| Crystal | Space group | Case | Theory | V/N [Å³ per atom] | experimental value |
|---|---|---|---|---|---|
| monoclinic C5H5BO4 | P2_1/c | (001) plane strained biaxially by +1.2% | rVV10 | 9.7 | unstrained C5H5BO4 (P21/c): volume 10.04 Å³/atom (100 K, diffraction) |
| rhombohedral Na2CrO4 | R-3 | (0001) plane strained biaxially by +1% | PBEsol | 15.4 | unstrained Na2CrO4 (Cmcm): volume 13.84 Å³/atom (diffraction) |
| orthorhombic VMo3B4 | Cmc2_1 | Cmc21 configuration, 50% heteroatomic pairs | PBEsol | 9.9 | - |
| tetragonal TaGe2 | P4/nmm | - | r2SCAN | 16.9 | TaGe2 (P6222): volume 15.79 Å³/atom (diffraction) |
| Ti2Zr2CN3 | R-3m | - | PBEsol | 10.8 | - |
| monoclinic Sn2CuIn2 | C2/m | - | PBEsol | 22.9 | - |
| orthorhombic Ta3Ti3WIr5 | Cmm2 | pressure: 2.5 GPa | r2SCAN | 15.4 | - |
| CdI2-type FeBr2 | P-3m1 | parallel spins | rVV10 | 25.0 | FeBr2 (P-3m1): volume 25.63 Å³/atom (293 K, diffraction) |
| monoclinic Sn6H18F2N2Pd | C2/m | pressure: 6 GPa | r2SCAN+rVV10 | 10.8 | - |
| Sr3Pb2O7 | I4/mmm | - | HSE06 | 15.6 | - |
| monoclinic SnSi3C2Ge2 | Cm | pressure: 6 GPa | WC | 15.4 | - |
| triclinic Cu2B2SSe3 | P1 | - | r2SCAN | 16.2 | - |
| MnN | I4/mmm | +2% biaxial strain in the (001) plane | LDA | 8.3 | - |
| monoclinic CdSnSTe | Cm | pressure: 3 GPa | PET-OMat-S (machine-learned potential) | 25.5 | - |
| hexagonal BaLi2Si | P6_3/mmc | - | PET-MAD-S 1.6 (machine-learned potential) | 24.2 | BaLi2Si (Pmmn): volume 25.00 Å³/atom (diffraction) |
| trigonal VSn4Te10 | P-3m1 | - | rVV10 | 31.7 | - |
| hexagonal Mg2CoSn | P6_3/mmc | (0001) plane strained biaxially by +0.5% | PET-OMat-S (machine-learned potential) | 18.5 | - |
| monoclinic C5H5Cl3Hf | P2_1/m | pressure: 1.5 GPa | HSE06+D3 | 13.8 | - |
| trigonal Mg3Be3Se5Te | P3m1 | - | PBEsol | 22.3 | - |
| tetragonal Pb4CdS4Te | I4/m | uniaxially strained by -0.5% along [100] | MACE-MPA-0 (machine-learned potential) | 27.9 | - |
| rhombohedral KBiCl6 | R-3m | - | r2SCAN | 33.8 | - |
| trigonal HfVSn2S8 | P3m1 | (0001) plane strained biaxially by +0.5% | rev-vdW-DF2 | 21.5 | - |
| orthorhombic MgSnZn2O4 | Imm2 | - | SevenNet-0+D3(BJ) (machine-learned potential) | 15.0 | - |
| Mg2Ni | Fm-3m | - | r2SCAN | 18.7 | Mg2Ni (P6222): volume 17.25 Å³/atom (diffraction) |